r²SCAN predicts that Th3Zn2Sn4 in I-42d, no. 122 has an energy of formation of -0.51 eV/atom.

In experiments on WOF4 (C2/m), the formation enthalpy is -1407 kJ/mol (298 K). r²SCAN+rVV10 gives WOF4 in I4 an energy of formation of -2.81 eV/atom.

r²SCAN predicts that NaRhHg3 in Pm-3m has an energy of formation of -0.05 eV/atom.

r²SCAN+U gives MoTcF6 in P4/mmm an energy of formation of -2.41 eV/atom.

Measurements on NiAl (Pm-3m) find a formation enthalpy of -133 kJ/mol (give or take 0.018, at room temperature, by solution calorimetry). r²SCAN predicts that nickel monoaluminide in P213, no. 198 has an energy of formation of -0.64 eV/atom.

r²SCANh gives MgTiO2 in Cm, no. 8 (NM calculation) an energy of formation of -2.74 eV/atom.

r²SCAN+rVV10 predicts that Cs2CdIBr3 in I4mm, no. 107 has an energy of formation of -1.58 eV/atom.

r²SCAN+U predicts that Co2Si5O12 in I222, no. 23 has an energy of formation of -2.70 eV/atom.

GGA-PBE predicts that Cs2Li2TiTe4 in Ibam has an energy of formation of -1.00 eV/atom.

GGA-PBE gives VMo4B14 in P-6m2 an energy of formation of -0.36 eV/atom.

PBE+U predicts that FeVO(PO4) in C2/c, no. 15 has an energy of formation of -2.35 eV/atom.

r²SCAN+U predicts that SnMo2F8 in Cm, no. 8 has an energy of formation of -2.67 eV/atom.